| Formula | Symmetry | Case | Method | Remark | Result | expt. |
|---|---|---|---|---|---|---|
| eta-manganese(II) nitride | I4/mmm | transition: Néel | r2SCAN linear response | - | Curie-Weiss temperature by linear response -1040 K; magnon bandwidth by linear response 308 meV; magnon speed by linear response 57.5 km/s | Curie-Weiss temperature = -1070 K |
| FeCrVO7 | Pm | - | PBE | - | formation energy -1.79 eV/atom | - |
| arsenopyrite-type RhP2 | P21/c | - | HSE06 | - | calculated least direct gap 1.15 eV | - |
| Rb2Mo3AuAs3 | P21/m | - | r2SCAN+rVV10 | - | formation energy -0.30 eV/atom | - |
| CrSCl (chromium sulfide chloride) | Pbcm | - | r2SCAN+rVV10 | - | volume 19.2 Å³/atom | - |
| MgSiF₆ (magnesium hexafluorosilicate) | R-3 | - | r²SCAN | - | density 3.08 g/cm³; energy above competing phases -60 meV/atom; cohesive energy 5.07 eV/atom | - |
| Cs3MoF6 | R-3m | - | PBE | - | net magnetic moment 0.30 μB/atom | - |
| Rb13Fe4O17 | P-1 | - | r2SCAN+U | - | volume 20.1 Å³/atom | - |
| GdNiP | P6₃/mmc | - | r²SCAN | - | shear modulus 66 GPa; Young's modulus 170 GPa | - |
| Heusler Co₂TiGa | - | - | r²SCAN | - | formation energy -0.51 eV/atom | formation enthalpy = -216.8 kJ/mol (powder, 298 K, high-temperature direct synthesis calorimetry) |
| CsFeO₂ | Ima2 | - | r2SCAN+rVV10 | - | density 5.08 g/cm³; cohesive energy 4.69 eV/atom | - |
| BeAl2O4 | Fd-3m | - | r²SCAN | - | shear modulus 167 GPa; Young's modulus 402 GPa | BeAl2O4 (Pnma): Young's modulus = 446 GPa; BeAl2O4 (olivine, Pnma): shear modulus = 158.58 GPa (298 K, Hill average from single-crystal constants, ultrasonic pulse) |
| Pb₂Th₅O₁₂ | C2/m | - | PBEsol | - | formation energy -3.27 eV/atom | - |
| TlSe-type thallium indium disulfide | I4/mcm | - | r2SCAN+rVV10 | - | shear modulus 16 GPa; Young's modulus 43 GPa | - |
| CaSnTe2 | P4/mmm | - | PBE | - | calculated band gap 0.36 eV | - |
| Cs₂In₂IBr₅ | I4 | - | HSE06 | - | calculated band gap 1.25 eV | - |
| NbI₃Br | P-1 | - | r2SCAN+D4 | - | net magnetic moment 0.00 μB/atom | - |
| Cu2FeSiSe4 | I-42m | - | HSE06 | - | calculated band gap 1.94 eV | - |
| KCaF₃ (potassium calcium fluoride) | R-3c | - | r2SCAN0 | - | volume 16.6 Å³/atom | - |
| NbIBr₃ | P-1 | - | r²SCAN | - | density 4.60 g/cm³; energy above competing phases 23 meV/atom; cohesive energy 3.27 eV/atom | - |
| HfMn₂Ge₂ | I4/mmm | - | r²SCAN | - | largest atomic moment 2.61 μB; magnetisation 0.74 T; size of the spin polarisation at Fermi level 6 %; lead of parallel spins over the best other order 34 meV per magnetic atom | - |
| K₂Fe₃F₈ | R-3 | - | r2SCAN+U+rVV10 | the magnetic order is undecided | net magnetic moment 0.92 μB/atom | - |
| TiNiB | Pnma | - | r²SCAN | - | density 6.28 g/cm³; energy above competing phases 109 meV/atom; cohesive energy 5.85 eV/atom; states at Fermi level 0.78 per eV per atom | - |
| LaYO3 | P21/m | - | r²SCAN | - | net magnetic moment 0.00 μB/atom | - |